| Compound | Symmetry | System | Method | Remark | Result | observed |
|---|---|---|---|---|---|---|
| tetragonal PtNiPdFe | P4/mmm | - | rSCAN | - | magnetic moment 1.19 μB/atom | - |
| tetragonal ordered Sc$_{0.5}$Ga$_{0.5}$N | P4/mmm | in the unit cell of ScAlN$_2$ | GGA-PBE | - | mean distance to the nearest neighbour 2.162 Å; mean distance from the Ga site to its 6 nearest neighbours 2.165 Å | - |
| monoclinic FeRuS$_4$ | P2/m | - | WC | - | elastic Debye temperature 639.0 K | - |
| trigonal TiSiC$_2$ | P3m1 | +3% biaxial (0001) strain at constant perpendicular cell length | LDA | doubtful | hole mass (harmonic mean over directions) 1.449 m_e | - |
| tetragonal SnHfPb$_2$O$_6$ | P4/mmm | in the unit cell of Pb$_2$TiSnO$_6$ | GGA-PBEsol | doubtful | electron effective mass 0.26 m_e | - |
| monoclinic Ga$_2$Al$_7$P$_3$As$_6$ | Cm | [100] axis strained by -4.5%, remaining dimensions unchanged | GLLB-SC | - | electron effective mass 0.34 m_e | - |
| orthorhombic ordered Ge$_{0.375}$Si$_{0.625}$ | Amm2 | +2% biaxial (100) strain at constant perpendicular cell length | GGA-PBE | - | calculated band gap 0.22 eV | - |
| InAl2N3 | Cm | - | GGA-PBE | - | volume 12.3 Å³/atom | - |
| galena (lead sulfide) | Fm-3m | under uniaxial strain of +0.75% in the [001] direction | GW (G0W0 from PBE) | - | calculated band gap 0.65 eV | unstrained PbS (cubic, Fm-3m): band gap = 0.41 eV (298 K) |
| rhombohedral GaInO$_3$ | R3c | [11-20] axis strained by +1.6%, remaining dimensions unchanged | SevenNet-l3i5 (machine-learned potential) | without LO-TO splitting | highest zone-center phonon 590 cm-1 | - |
| tetragonal SnTiPb$_2$O$_6$ | P4mm | - | GGA-PBEsol | doubtful | electron effective mass 0.77 m_e | - |
| Ga6AsSb5 | Cm | - | r²SCAN | - | volume 27.8 Å³/atom | - |
| MoWS4 | C2/m | -0.5% biaxial strain in the (100) plane | PBE+D3(BJ) | doubtful | electron effective mass 0.55 m_e | - |
| fluorite-type cobalt disilicide | - | - | LDA | - | density of states within about 0.2 eV of the Fermi level 0.343 states/eV per atom; mean Fermi velocity 7.444 10⁵ m/s | - |
| monoclinic MoTiGe$_2$Si$_2$ | C2 | (100) in-plane biaxial strain of +1.2% | PET-OMat-S (machine-learned potential) | - | energy relative to the unstrained cell 4.304 meV/atom; mean in-plane stress, positive in tension 3.885 GPa | - |
| cubic barium titanate | - | - | r²SCAN | - | calculated smallest direct gap 2.226 eV | band gap = 3.41 eV (thermal gap from high-temperature equilibrium conductivity (above 600 C), conductivity minimum vs PO2) |
| rhombohedral TaLaBa$_2$O$_6$ | R-3 | - | GGA-PBE | - | hole mass (harmonic mean over directions) 2.646 m_e | - |
| trigonal ordered Ge$_{0.25}$Si$_{0.75}$O$_2$ | P321 | (0001) in-plane biaxial strain of +1% | rigid-ion Morse (force field) | - | energy relative to the unstrained cell 1.709 meV/atom; mean in-plane stress, positive in tension 1.465 GPa | - |
| tetragonal SbFeO$_3$ | P4mm | - | GGA-PBE | not the ground state; doubtful | hole mass (harmonic mean over directions) 4.450 m_e | - |
| LaLuTa2O8 | C2 | -3.6% biaxial strain in the (100) plane, other dimensions held | LDA | - | electron effective mass 1.48 m_e | - |
| orthorhombic Zr$_3$GeO$_8$ | Pmmm | [010] axis strained by +3%, remaining dimensions unchanged | LAK | - | hole mass (harmonic mean over directions) 2.197 m_e; energy relative to the unstrained cell 13.01 meV/atom; uniaxial stress, positive in tension 11.26 GPa | - |
| rhombohedral ordered Mg$_{0.4}$Zn$_{0.6}$O | R3m | (11-20) in-plane biaxial strain of -1.5% | PET-MAD-S 1.6 (machine-learned potential) | - | volume 11.6 Å³/atom | - |
| tetragonal Li$_3$InH$_8$N$_4$ | I-4 | - | PET-MAD-S 1.6 (machine-learned potential) | - | formation energy -0.36 eV/atom | - |
| titanium nitride | - | - | LDA | - | volume 9.2 Å³/atom | volume = 9.49 Å³/atom (diffraction) |
| WP2 | C2/m | - | GGA-PBE | - | lattice constant a 8.526 Å; lattice constant b 3.190 Å; lattice constant c 7.508 Å; density 9.162 g/cm³; mean distance to the nearest neighbour 2.396 Å; β of the conventional cell 119.2 ° | a = 8.49, b = 3.162, c = 7.456 Å (alpha, monoclinic OsGe2-type, single crystal, single-crystal X-ray diffraction, on the paper's own axes), density = 9.3 g/cm³ (α) |
| trigonal VNb$_2$CN$_2$ | P-3m1 | - | SevenNet-0 (machine-learned potential) | without LO-TO splitting | highest zone-center phonon 555 cm-1 | - |
| cubic CsO4Cl | F-43m | - | PBE+D3(BJ) | - | calculated band gap 5.42 eV | - |
| monoclinic ordered Hf$_{0.75}$Zr$_{0.25}$Se$_2$ | C2/m | (100) in-plane biaxial strain of -2% | r²SCAN+D3(BJ) | - | hole mass (harmonic mean over directions) 0.258 m_e; energy relative to the unstrained cell 9.867 meV/atom; mean in-plane stress, positive in tension -3.171 GPa | - |
| monoclinic Pb$_3$C$_2$Ge | Cm | - | GGA-PBEsol | - | calculated band gap 0.00 eV | - |
| monoclinic MoTi$_3$Si$_4$ | Pm | - | r²SCAN | - | formation energy -0.66 eV/atom | - |
| monoclinic Pb$_6$OSe$_5$ | C2/m | - | SevenNet-0 (machine-learned potential) | - | formation energy -0.58 eV/atom | - |
| BiSbTe$_3$ | - | atomically thin sheet, under an in-plane biaxial strain of +3% | rSCAN | - | electron effective mass 0.10 m_e | - |